Computed values

[r²SCAN] LaSbAl2O6 (I-42m): atomic volume = 10.6 Å³/atom
[HSEsol] Ca2HfRuO6 (C2/m), at the lattice parameters of Sr2HfRuO6: net magnetic moment μ = 0.20 μB per atom
[LDA] TlFeO3 (R-3c) (remark: doubtful: it includes the strain energy of another functional's geometry): E_form = -1.16 eV/atom
[PBE] CoAg3Cu2Sn6 (P-3m1): density of states within about 0.4 eV of the Fermi energy = 0.455 states/eV per atom
[PET-MAD-S 1.6 (machine-learned potential)] wurtzite gallium mononitride (P6_3mc), (11-20) in-plane biaxial strain of +1.5%: atomic volume = 11.6 Å³/atom [measured: unstrained GaN (P63mc): volume 11.52 Å³/atom (diffraction)]
[PBE+U] Eu4MgSi2N6 (Fddd): largest local magnetic moment (spin contribution) = 6.740 μ_B
[PET-OMAD-S (machine-learned potential)] wurtzite InAs (P63mc): lowest ω_opt(Γ) (< 0 if imaginary) = 40.00 cm^-1
[PBEsol] CsGeI2Br (Pmmm), (001) in-plane biaxial strain of +1%: lowest ω_opt(Γ) (< 0 if imaginary) = -80.22 cm^-1
[HSE06] hafnium(IV) sulfide, 2D slab: ionisation energy = 6.89 eV
[PBE0] ordered AgIn0.5Al0.5Se2 (Aem2): calculated VBM–CBM gap = 1.34 eV
[r²SCAN] K2SeOF4 (Cmcm): crystal density = 3.204 g/cm3, ⟨dNN⟩ = 2.080 angstrom, lattice parameter a = 6.033 angstrom, lattice parameter b = 13.20 angstrom, lattice constant c = 6.487 angstrom, Se-site bond distance averaged over the first neighbor shell = 1.616 angstrom
[PBEsol] CsAgGe2Cl6 (P4/mmm): atomic volume = 27.0 Å³/atom
[r²SCAN] α-bismuth iron oxide, (0001) in-plane biaxial strain of +2.25%: calculated VBM–CBM gap = 1.81 eV
[MACE-MPA-0 (machine-learned potential)] Pb5CdS4Se2 (Amm2) (remark: doubtful: it includes the strain energy of another functional's geometry): E_form = -0.44 eV/atom
[PBE] PtPd2NiSi4 (Pm), +1.5% biaxial strain in the (001) plane: atomic volume = 14.7 Å³/atom
[PBE+D3] ordered GaP0.25As0.75 (Amm2), +3.6% uniaxial strain parallel to [100]: calculated VBM–CBM gap = 0.33 eV [measured: GaP0.25As0.75 (alloy, F-43m): band gap 1.72 eV (film, photoluminescence)]
[PBE] InGaSe3 (P6_3/mmc): atomic volume = 25.9 Å³/atom
[PBE] MoReS4, 2D slab, biaxial strain ε∥ = +1.5%: calculated VBM–CBM gap = 0.00 eV
[LDA] Mo3ReS5Se3 (Cm): density of states within about 0.4 eV of the Fermi energy = 0.245 states/eV per atom
[PBE] Cs2HgO2 (I4/mmm): crystal density = 5.489 g/cm3, ⟨dNN⟩ = 2.366 angstrom, lattice parameter a = 4.542 angstrom, lattice constant c = 14.62 angstrom, average nearest-neighbor distance at the 5-coordinate Cs site = 3.171 angstrom [measured: a = 4.35, c = 14.51 Å (diffraction)]
[PBE] ordered TiSiS2Te0.5Se1.5, 2D slab, at the lattice parameters of Sn2Si2S4TeSe3 (remark: doubtful: a control may not isolate what it is meant to, or may not be quite as described): ⟨dNN⟩ = 2.377 angstrom, geometric thickness (center to center of the outermost atoms) = 3.325 angstrom, average nearest-neighbor distance at the 6-coordinate Ti site = 2.570 angstrom
[Stillinger-Weber (force field)] ordered CdTe0.25S0.25Se0.5 (P3m1), (0001) in-plane biaxial strain of +3%: strain-induced change in total energy = 15.73 meV atom⁻¹, direction-averaged in-plane stress σip (positive for tension) = 2.891 GPa
[PBEsol] LiInCo4Se8 (F-43m): lattice parameter a = 10.21 angstrom, crystal density = 6.179 g/cm3, ⟨dNN⟩ = 2.391 angstrom
[PBEsol] chalcopyrite lithium selenogallate: directionally averaged hole effective mass (harmonic mean) = 0.413 m₀, Voigt–Reuss–Hill shear modulus = 16.99 GPa, Hill-averaged Young's modulus = 44.47 GPa, second-order elastic constant C11 = 54.18 GPa, second-order elastic constant C12 = 25.63 GPa